{"formula": "GaAl3N4", "sg": "P3m1", "xc": "LDA", "calculated band gap [eV]": 3.53, "experiment": "Al0.75Ga0.25N (alloy, wurtzite, P63mc): band gap = 5.25 eV (film, 300 K, deep-UV photoluminescence)"}
{"formula": "ZrO2", "sg": "P42/nmc", "case": "biaxial ε∥ = +3%, (001) plane", "xc": "r2SCAN", "calculated band gap [eV]": 4.03, "experiment": "unstrained ZrO2 (tetragonal, P42/nmc): band gap = 5.8 eV"}
{"formula": "CaB2SnO6", "sg": "R-3", "xc": "PBE", "calculated band gap [eV]": 4.03}
{"formula": "Cu2BaSe2", "sg": "I4/mmm", "xc": "PBEsol", "calculated band gap [eV]": 0.27, "experiment": "Cu2BaSe2 (Pnma): optical gap = 1.8 eV (roughly, at room temperature, by optical transmission and diffuse reflectance, on a polycrystal)"}
{"formula": "cubic Li2S", "case": "under 10 GPa pressure", "xc": "PBE", "calculated band gap [eV]": 3.24}
{"formula": "argutite (GeO2)", "case": "under 3 GPa pressure", "xc": "PBE", "calculated band gap [eV]": 1.29, "experiment": "GeO2 (rutile, P42/mnm) at ambient pressure: band gap = 4.68 eV"}
{"formula": "Al2Cu", "sg": "P-3m1", "xc": "r2SCAN", "calculated band gap [eV]": 0.00, "experiment": "Al2Cu (Al2Cu type, I4/mcm): band gap = 0 eV (a metal, no gap)"}
{"formula": "sphalerite-type CdTe", "xc": "LDA", "calculated band gap [eV]": 0.63, "experiment": "band gap = 1.44 eV"}